| Compound | Symmetry | System | observed | Method | Result |
|---|---|---|---|---|---|
| CaTi2O4 | Cmcm | - | - | PBEsol | density of states within about 0.4 eV of the Fermi level 0.411 states/eV per atom |
| Nb2Ni | Fmmm | chemically ordered, Fmm2 | - | optB86b-vdW | density of states within about 0.4 eV of the Fermi level 0.878 states/eV per atom |
| RuCoNi2Si8 | R-3m | -3% uniaxial strain along [1-100] | - | vdW-DF2 | density of states within about 0.4 eV of the Fermi level 0.274 states/eV per atom |
| Sn4Hg4Te3Se5 | Cmm2 | - | - | rev-vdW-DF2 | density of states within about 0.4 eV of the Fermi level 0.199 states/eV per atom |
| VW3S4Te4 | P3m1 | - | - | rMS-RPBEl | density of states within about 0.4 eV of the Fermi level 0.402 states/eV per atom; spin polarisation near the Fermi level 2.48 % |
| Ca2RuO4 | Cmce | under 8 GPa pressure | Ca2RuO4 (S-Pbca (insulating)) at ambient pressure: ordered moment = 1.3 μB (for Ru, neutron powder diffraction) | r²SCAN | density of states within about 0.4 eV of the Fermi level 0.209 states/eV per atom; spin polarisation near the Fermi level -65.43 %; largest spin moment on one atom 1.436 μB |
| Yb6TaO12 | R-3 | - | - | PBEsol | density of states within about 0.4 eV of the Fermi level 0.500 states/eV per atom |
| Ti4InAs3 | P6_3/mmc | - | - | MVS | density of states within about 0.4 eV of the Fermi level 0.616 states/eV per atom |
| NbPdSi | Pnma | ε_biax = -1% in the (001) plane | - | HSE12 | density of states within about 0.4 eV of the Fermi level 0.382 states/eV per atom; energy relative to the unstrained cell 2.831 meV/atom; mean in-plane stress, positive in tension -3.129 GPa |
| Ti2SiMoC4 | P3m1 | ε_biax = -3% in the (0001) plane, all other strains zero | - | LDA | density of states within about 0.4 eV of the Fermi level 0.367 states/eV per atom |
| Ba5Ga6 | P-6m2 | in the unit cell of Ba5Al6 | - | SCAN+rVV10 | density of states within about 0.4 eV of the Fermi level 0.582 states/eV per atom |
| Hf2V6SiGe3 | C2 | - | - | LDA (VWN) | density of states within about 0.4 eV of the Fermi level 0.929 states/eV per atom |
| W2Ir3Ru3 | P-3m1 | in the unit cell of Nb2Ir3Ru3 | - | PBEsol | density of states within about 0.4 eV of the Fermi level 0.605 states/eV per atom; shear modulus (Hill average) 201.5 GPa; Young's modulus (Hill average) 500.0 GPa; elastic constant C11 606.1 GPa; elastic constant C12 183.0 GPa; elastic constant C13 166.4 GPa |
| Ta3FeCo7Sn | R3m | under 6 GPa pressure | - | PBEsol | density of states within about 0.4 eV of the Fermi level 1.240 states/eV per atom; spin polarisation near the Fermi level -20.31 %; largest spin moment on one atom 1.489 μB |
| Sc2Mn3Fe | P63/mmc | - | - | SOGGA | density of states within about 0.4 eV of the Fermi level 1.119 states/eV per atom; spin polarisation near the Fermi level 3.35 %; largest spin moment on one atom 0.979 μB |
| Ta2Mo9 | C2/m | applied [001]–[010] shear of +0.75% | - | r²SCAN | density of states within about 0.4 eV of the Fermi level 0.480 states/eV per atom; energy relative to the unstrained cell 0.299 meV/atom; shear stress 0.794 GPa |